DFT (PBE) predicts that Cu has a stiffness matrix element C44 of 77.97 GPa, a ν$_H$ of 0.338, a longitudinal wave speed c$_L$ in a polycrystal of 4.832 km/s, a transverse acoustic velocity v$_T$ in polycrystalline form of 2.390 km/s and a Debye temperature Θ$_D$ from the average sound velocity of 348.7 K. As measured, it has a C44 of 75.4 GPa (single crystal, 298 K, adiabatic), a Poisson's ratio of 0.35 (298 K), a longitudinal speed of sound of 4.76 km/s (293 K, ultrasonic), a transverse speed of sound of 2250 m/s (polycrystal, ultrasonic) and a Debye temperature of 343 K (calorimetric, low temperature).
rSCAN gives Pb2SSe (P4/mmm) (remark: doubtful: it includes the strain energy of another functional's geometry) a formation energy of -0.68 eV per atom.
DFT (PBEsol) predicts that rhombohedral Ni$_3$Fe (R$\bar{3}$m) (under biaxial strain of +3% in the (0001) plane, other dimensions fixed) has a density of states N(E) averaged over approximately E$_F$ ± 0.2 eV of 1.273 states/eV per atom, a ⟨v$_F$⟩ of 2.555 10⁵ m/s, a spin polarization near E$_F$ of -71.85 %, a maximum spin magnetic moment on a single atom of 2.572 μB, a total energy per atom referenced to zero strain of 26.60 meV/atom and a mean in-plane stress (negative in compression) of 12.69 GPa. Experimentally, unstrained Ni3Fe (Cu3Au type, Pm-3m) has an ordered moment of 2.99 μB (for Fe, ordered state).
DFT (PBE) predicts that cubic Sn$_3$As$_4$ (Fd$\bar{3}$m) has a ρ$_{calc}$ of 5.541 g/cc, a ⟨d$_{NN}$⟩ of 2.745 angstrom, a cell length a of 11.63 angstrom and a shortest distance between tin and a neighbouring atom of 2.726 angstrom.
DFT (PBEsol) gives HfTiO4 (P4/mmm) a ρ$_{calc}$ of 8.144 g/cc, a ⟨d$_{NN}$⟩ of 2.112 angstrom, a cell length a of 3.472 angstrom, a unit-cell parameter c of 4.911 angstrom and a mean bond length between the Ti site and its 8 nearest neighbours of 2.105 angstrom. Experiment gives HfTiO4 (Pbcn) a density of 7.21 g/cm³.
DFT (PBEsol) predicts that ferrite (Fe) has a stiffness matrix element C12 of 178.3 GPa, a stiffness matrix element C44 of 126.4 GPa and a maximum spin magnetic moment on a single atom of 2.070 μB. Measurements on Fe (Im-3m) find a C12 of 138.1 GPa (bcc), a C44 of 112 GPa (bcc, single crystal, 298 K) and an ordered moment of 2.2 μB (for Fe, polarized neutron diffraction).
HSE06@PBE gives CdZnTe2 (P3m1) (-0.8% biaxial strain in the (0001) plane) a calculated bandgap of 1.64 eV.
SevenNet-0 (machine-learned potential) gives tetragonal CrFeHgZn (P4mm) (pressure: 4 GPa) (remark: not the ground state) an average volume per atom of 14.3 Å³ per atom.
SevenNet-0 (machine-learned potential) predicts that KNaWCl6 (F-43m) has a formation energy of -1.38 eV per atom.
optB88-vdW gives monoclinic In$_3$AlN$_4$ (Pm) ((100) in-plane biaxial strain of +1.5%) a calculated minimum vertical band gap of 0.407 eV.
HSE06+D3(BJ) predicts that an atomically thin sheet of As$_2$Se$_3$ (+2.4% uniaxial strain along the shortest lattice vector) has an E$_{vac}$ − E$_{CBM}$ of 4.41 eV.
DFT (PBE) predicts that hexagonal HfZrN$_2$ (P$\bar{6}$m2) (ε = +1% along [1$\bar{1}$00], all other strain components zero) (remark: doubtful) has a ⟨v$_F$⟩ of 4.573 10⁵ m/s.
DFT (r2SCAN) gives VSi3C4 (P3m1) a density of states N(E) averaged over approximately E$_F$ ± 0.2 eV of 0.152 states/eV per atom, a spin polarization near E$_F$ of 29.86 % and a maximum spin magnetic moment on a single atom of 0.626 μB.
optB88-vdW predicts that orthorhombic Ca$_3$La$_3$Sn$_2$ (Pmmm) ((001) in-plane biaxial strain of -4.5%) has a calculated bandgap of 0.00 eV.
GFN1-xTB (tight binding) predicts that trigonal PbSi$_3$C$_2$Ge$_2$ (P3m1) has a density of states N(E) averaged over approximately E$_F$ ± 0.2 eV of 0.215 states/eV per atom, a stiffness matrix element C11 of 185.2 GPa, a stiffness matrix element C12 of 115.7 GPa, a stiffness matrix element C13 of 44.34 GPa, a stiffness matrix element C33 of 174.4 GPa and a stiffness matrix element C44 of -14.03 GPa.
DFT (PBE) gives monoclinic CaHfAl$_5$Sb$_5$ (Cm) (under biaxial strain of +1% in the (010) plane, other dimensions fixed) a calculated bandgap of 0.00 eV.
DFT (LDA) predicts that Zr2Ti2VN5 (R-3m) has a density of states N(E) averaged over approximately E$_F$ ± 0.2 eV of 0.471 states/eV per atom.
DFT (PBEsol) gives hcp Sr (P6$_3$/mmc) a bulk modulus of 12 GPa. Measurements on Sr (Fm-3m) find a bulk modulus of 12 GPa.
DFT (PBEsol) gives CsAgP2S6 (Imm2) an average volume per atom of 28.6 Å³ per atom.
DFT (PBEsol) predicts that HfTi3NbN5 (R3m) has an average volume per atom of 10.0 Å³ per atom.
DFT (PBE) predicts that tetragonal ZrNbCN (P4mm) (uniaxial strain ε = -1.5% along [001]) has a density of states N(E) averaged over approximately E$_F$ ± 0.4 eV of 0.377 states/eV per atom, a total energy per atom referenced to zero strain of 4.807 meV/atom and a longitudinal stress in uniaxial tension (+) or compression (−) of -9.238 GPa.
DFT (r2SCAN) gives monoclinic Ga$_3$InAs$_3$Sb (Cm) a direction-averaged hole mass m$_h$ (harmonic mean) of 0.064 m0.
WC predicts that trigonal ScInGa$_2$O$_6$ (P$\bar{3}$m1) has an electron effective mass m* of 0.30 m0.
DFT (r2SCAN) predicts that orthorhombic AlTaO$_4$ (Cmc2$_1$) (+4.5% shear, axes [001] and [010]) has a calculated bandgap of 3.84 eV.